formula	space group	system	functional	remark	highest phonon wavenumber at q = 0 (without LO–TO splitting) [cm⁻¹]	measured
iron thiochromite	C2/m	ε_biax = -0.8% in the (001) plane	r2SCAN	without LO-TO splitting	450	unstrained FeCr2S4 (cubic spinel, Fd-3m): highest zone-centre phonon 380 cm⁻¹ (single crystal, FIR reflectivity)
hexagonal-diamond Ge	P63/mmc	-1.2% biaxial strain in the (11-20) plane	PBEsol	without LO-TO splitting	294	unstrained Ge (4-layer polytype, P63/mmc): highest zone-centre phonon 299 cm⁻¹ (powder, Raman)
LiClF2	C2/m	-	r2SCAN	without LO-TO splitting	488	-
ZnCd2STe2	Cm	-	r2SCAN	without LO-TO splitting	290	-
Sn2S2SeTe	P3m1	-	rVV10	without LO-TO splitting	287	-
ZnPt2ScLa	I-4m2	ε_biax = +3% in the (001) plane	HSE06	without LO-TO splitting	236	-
SnCuRhZr	F-43m	-	HSE06	without LO-TO splitting	192	-
LaLuScAu3	I4/mmm	-	PBEsol	without LO-TO splitting	187	-
AlGa2InSb4	C2/m	-	PBEsol	without LO-TO splitting	221	-
Sn2La4Ca2ON	I4/mmm	-	r2SCAN	without LO-TO splitting	338	-
Al5Ga3	Cmmm	-	PET-OMAD-S (machine-learned potential)	without LO-TO splitting	273	-
InKRb2Br4	P2/m	under uniaxial strain of -1% in the [001] direction	r2SCAN	without LO-TO splitting	119	-
Al3GaN4	P3m1	at 20 GPa	r2SCAN	without LO-TO splitting	909	-
MgAl	Pm-3m	-	HSE06	without LO-TO splitting	266	-
MgSiN2	P3m1	-	r2SCAN	without LO-TO splitting	1058	MgSiN2 (wurtzite-derived orthorhombic, Pna21): highest zone-centre phonon 1026 cm⁻¹ (powder, Raman)
WY6O12	R-3	+2.4% strain along [0001], no Poisson relaxation	r2SCAN	without LO-TO splitting	774	-
Al3In2As5	I-4m2	at 1 GPa	PBEsol	without LO-TO splitting	370	-
BeZn4SeTe4	Imm2	+0.75% biaxial strain in the (001) plane	PBEsol	without LO-TO splitting	444	-
In3ZnLa2	Cm	-	PBEsol	without LO-TO splitting	170	-
CdZn4S3Te2	R3m	+0.75% biaxial strain in the (11-20) plane	HSE06	without LO-TO splitting	326	-
Hg4MgSTe4	Imm2	under uniaxial strain of -2% in the [001] direction	PBEsol	without LO-TO splitting	317	-
InIr3	Pm-3m	at the lattice parameters of Pt3In	LDA	without LO-TO splitting	198	-
NbSn3S2Se3	P3m1	-	rVV10	without LO-TO splitting	323	-
LaYBi2	R-3m	-	PBEsol	without LO-TO splitting	158	-